Within r2SCAN, AgNa2Pd2(001) surface [Immm] is found to have a vacuum work function of 2.44 eV.
NiSc(111) surface [Pm-3m] (treated as non-magnetic) was studied in r2SCAN, where its surface energy γ equals 1.66 J m-2.
Within VASP (PBEsol with hybrid band edges), BP grown in a hydrogen ambient (10^−1 bar, 1100 °C, anion share 0.5) with Be at a doping level of 10^18.82 cm⁻³ and given a post-growth anneal at 700 °C is found to have a log10 hole carrier concentration (cm-3) of 18.55, a base-10 logarithm of the compensating charge per cubic centimeter of 14.33, a log10 concentration at the solubility limit (at./cm³) of 18.90 and a supersaturation Δμ of -0.0449 eV.
YGeBr2Cl3 [P21/m] was studied in HSE06, where its theoretical Eg (direct) equals 4.55 eV.
BaO3Zn2 [Pna21] was studied in r2SCAN, where its atomic volume equals 14.8 Å3/atom.
BN: monolayer hexagonal BN with 1 B, 1 F and 1 O added, and 2 N removed, structure c453f4 was studied in our DFT code (PBEsol), where its energy relative to the initial configuration equals 0.17 eV.
double perovskite O6ScSr2Ta [P21/c] was studied in r2SCAN, where its ρ_calc equals 6.30 g/cm3, its energy above the convex hull of competing phases equals -76 meV per atom and its cohesive energy equals 6.76 eV per atom.
Ge2Th(111) surface [Cmcm] was studied in r2SCAN, where its vacuum work function equals 3.48 eV.
BaPd2 [Imma] was studied in r2SCAN+rVV10, where its ρ_calc equals 8.23 g/cm3, its energy above the convex hull of competing phases equals 241 meV per atom, its cohesive energy equals 4.12 eV per atom and its electronic density of states at the Fermi level N(EF) equals 0.28 per eV per atom.
NaAl(CO3)(OH)2 [Imma] was studied in r2SCAN, where its theoretical energy gap equals 5.81 eV.
Within PBE, CuAu-I-type MnNi(101) surface is found to have a surface energy γ of 2.08 J m-2.
Within r2SCAN, ordered In0.25Al0.75N [Pm] is found to have a total magnetic moment per atom of 0.00 μB per atom.
NbCoGa5 [P4/mmm] was studied in BEEF-vdW, where its formation energy equals -0.17 eV per atom.
KO8Sr5Ta [Immm] (ion: Mn4+) was studied in a hybrid's calculation of manganese's light (HSE06 ΔSCF on r2SCAN+U's structure, scaled to measurement), where its Mn⁴⁺ ²E emission energy equals 1.93 eV.
Within r2SCAN+rVV10, the (100) surface of SrAl4 [I4/mmm] is found to have a vacuum work function of 3.72 eV. Experimentally, SrAl4 (body-centred tetragonal, I4/mmm) has a work function of 3.05 eV (film, (001) face, UPS secondary electron cutoff).
Within r2SCAN, Ga2LuNi4 [P42/mnm] is found to have a formation energy of -0.44 eV per atom.
A H interstitial in Cd4GeSe6 [Cc] was studied in a hydrogen-like model (on r2SCAN+rVV10's band mass) (remark: a hydrogen-like estimate), where its donor level below the CBM equals 0.02 eV and its ionisation energy of the defect's deepest level with respect to the closer band edge equals 0.02 eV.
Within DD-r2SCANH with spin-orbit coupling, HfSnO3 [R-3] is found to have a theoretical energy gap of 3.75 eV.
Within r2SCAN, Ba2K6Na4O7 [P-3m1] (metal: Na) is found to have a lower limit of the electrochemical stability window vs. Na of 0.28 V, a Na capacity of the first reduction step of 225 mAh/g, an oxidative decomposition voltage relative to sodium metal of 1.42 V and a gravimetric capacity from sodium released in the initial oxidation step of 150 mAh/g.
Si: silicon with 3 N added and 1 Si removed, in charge state +1, structure 996176 was studied in our DFT code (PBEsol), where its energy relative to the initial configuration equals -0.47 eV.
Within VASP (PBEsol), GaAs grown in a hydrogen ambient (10^−1 bar, 875 °C, anion share 0.3) with Zn at a doping level of 10^19.25 cm⁻³ and given a post-growth anneal at 475 °C is found to have a log10 hole carrier concentration (cm-3) of 19.25, a base-10 logarithm of the compensating charge per cubic centimeter of 13.31, a log10 concentration at the solubility limit (at./cm³) of 20.52 and a supersaturation Δμ of -0.627 eV.
Within PBEsol, Mg2Ni2Ti [I4mm] is found to have a total magnetic moment per atom of 0.00 μB per atom.
Within HSE06, Cd2F2S [P-3m1] is found to have a theoretical energy gap of 2.22 eV.
Within PET-MAD, on a structure that it relaxed and DFT didn't, IrScSn(11-21) surface [P-62m] is found to have an adsorption energy of atomic carbon with the structure optimized and evaluated by a machine-learning potential of 2.12 eV.